Q: What does HSE06 give for Nb2Co2GaSb (I-42d)?
A: The volume is 16.0 A^3/atom.

Task: estimate the rev-vdW-DF2 result for La2GeI2 (R-3m) (at 6 GPa).
Answer: volume 32.0 A^3/atom
In experiments on La2GeI2 (R-3m) at ambient pressure, the volume is 37.51 Å³/atom (diffraction).

Q: What does r2SCAN give for tetragonal Al₄Pt₂CoTa (P4/mmm) (with the lattice vectors of TaCoNi₂Al₄)?
A: The net spin moment is 0.11 μ_B/atom.

Q: What does HSE06 give for Co3Au3Sn2 (Pm) (+2% uniaxial strain along [010])?
A: The calculated energy band gap is 0.00 eV.

Q: What does PBEsol give for orthorhombic NiCo₃Ir (Imm2) ((010) biaxial strain, ε = +2%)?
A: The cell length a is 2.604 Å, the lattice constant b is 3.425 Å, the cell length c is 12.72 Å, the density is 12.52 g/cm3, the mean nearest-neighbor separation is 2.453 Å and the shortest Ni–neighbor distance in the first coordination shell is 2.409 Å.

Task: estimate the r2SCAN-L result for tetragonal Al₂WTi₃ (P4/mmm).
Answer: volume 16.0 A^3/atom

Task: estimate the r2SCAN+SOC result for tetragonal Ga₅SiTe₄ (I4/m).
Answer: calculated energy band gap 0.00 eV

Q: What does r2SCAN give for orthorhombic TlK₂PO₄ (Imm2) ((001) biaxial strain, ε = +1.5%)?
A: The E_strain is 1.399 meV atom⁻¹ and the average of the two in-plane principal stresses (tension taken as positive) is 1.106 GPa.